Crystal & Symmetry & Functional & Remark & Volume [Å³/atom] & observed \\
\hline
fcc Pb & - & SCAN & - & 30.7 & volume 30.32 Å³/atom (diffraction) \\
spinel ZnMn$_2$O$_4$ & - & vdW-DF3-opt2 & - & 10.8 & volume 10.80 Å³/atom (diffraction) \\
La$_3$CuGeSe$_7$ & P6$_3$, #173 & r2SCANh & - & 25.9 & volume 25.46 Å³/atom (diffraction) \\
X2-Y$_2$SiO$_5$ & C2/c, #15 & HSE06+D3 & - & 13.0 & volume 13.32 Å³/atom (diffraction) \\
EuCd$_2$P$_2$ & P$\bar{3}$m1, #164 & r2SCAN & - & 23.1 & - \\
K4Si23 & Pm-3n & HSE06+D3 & - & 19.4 & volume 20.24 Å³/atom (diffraction) \\
pyrite-type MnSe$_2$ & - & revPBE+D3 & D3 may have made this false & 18.6 & volume 22.02 Å³/atom (diffraction) \\
diaspore (AlO(OH)) & Pnma, #62 & LAK & - & 7.5 & volume 7.37 Å³/atom (diffraction) \\
monoclinic Li2ZrO3 & C2/c & MS2 & - & 10.0 & - \\
PdPb$_2$ & I4/mcm, #140 & vdW-DF-cx & - & 23.1 & volume 22.95 Å³/atom (diffraction) \\
Ba2Cu3O4Cl2 & I4/mmm & r2SCAN+U & - & 19.4 & volume 19.10 Å³/atom (diffraction) \\
rutile MgF$_2$ & P4$_2$/mnm, #136 & PBE & - & 11.4 & volume 10.87 Å³/atom (diffraction) \\